We ran vdW-DF2 on NaAlS2 [R-3m, #166] and found that its lowest optical phonon at the zone centre (negative if imaginary) is -94.55 cm⁻¹.

We ran r²SCAN on Ni3Sn4 [C2/m, #12] (+1.2% shear strain between [010] and [100]) and found that its density of states within about 0.2 eV of the Fermi level is 0.397 states/eV per atom, its energy relative to the unstrained cell is 0.433 meV/atom and its shear stress is 0.634 GPa.

When ZnIr2Ga [Fm-3m, #225] is calculated with r²SCAN (remark: without LO-TO splitting), the highest zone-center phonon is 221 cm⁻¹.

We ran r²SCAN on CaLuLiS3 [C2/m, #12] and found that its mean distance from the Lu site to its 6 nearest neighbours is 2.667 Å.

We ran HSE06+D3(BJ) on GaAlTe3 [Cmc21, #36] and found that its formation energy is -0.43 eV per atom.

We ran r²SCAN on Ta2NbRu6Pt3 [C2/m, #12] and found that its lattice constant a is 9.472 Å, its lattice constant b is 5.542 Å, its lattice constant c is 6.746 Å, its density is 15.45 g/cm³, its mean distance to the nearest neighbour is 2.742 Å and its β of the conventional cell is 91.03 °.

When hafnium disilicide [P6222, #180] is calculated with HSE06, the lowest optical phonon at the zone centre (negative if imaginary) is 103.4 cm⁻¹.

When ZnCdHg2SeTe3 [Pmm2, #25] is calculated with GGA-PBEsol, the formation energy is -0.28 eV per atom.

When Ge6SiC [P3m1, #156] is calculated with MS0, the formation energy is 0.35 eV per atom.

When nickel monoaluminide [P63/mmc, #194] is calculated with PBEsol+DMFT, the largest lasting moment of a d shell in the paramagnet is 0.005 μB, the largest instantaneous moment of a d shell is 0.939 μB and the mass enhancement of the quasiparticles is 1.112.

When InAl2Sb3 [Pmn21, #31] is calculated with r²SCAN, the shear modulus (Hill average) is 28.85 GPa, the Young's modulus (Hill average) is 72.93 GPa, the Poisson's ratio (Hill average) is 0.264, the Vickers hardness (empirical estimate) is 4.356 GPa and the longitudinal speed of sound in a polycrystal is 4.365 km/s.

When Li4OBrI [I4mm] is calculated with DD-r2SCANH, the calculated smallest direct gap is 6.909 eV.

When RbKAlF5 [Pmmm, #47] (+1.5% shear strain between [010] and [100]) is calculated with vdW-DF3-opt2, the energy relative to the unstrained cell is 0.182 meV/atom and the shear stress is 0.229 GPa.

When Al3In3P4As2 [P3m1] is calculated with PET-OMAD-S (machine-learned potential), the bulk modulus is 68 GPa.

We ran r²SCAN on LaZnAl3 [I-4m2, #119] (on the lattice of LaZnGa3) and found that its density of states within about 0.2 eV of the Fermi level is 0.257 states/eV per atom, its Drude plasma energy (mean over directions) is 3.632 eV, its Drude plasma energy (in the basal plane) is 3.910 eV, its Drude plasma energy (along c) is 3.000 eV, its resistivity times mean free path, ρλ (mean over directions) is 25.34 10⁻¹⁶ Ω m² and its resistivity times mean free path, ρλ (in the basal plane) is 22.88 10⁻¹⁶ Ω m².

We ran r²SCAN on α-hexaboron monoxide (at 4 GPa) and found that its volume is 7.2 Å³ per atom. Experiment gives B6O (R-3m) at ambient pressure a volume of 7.34 Å³/atom (diffraction).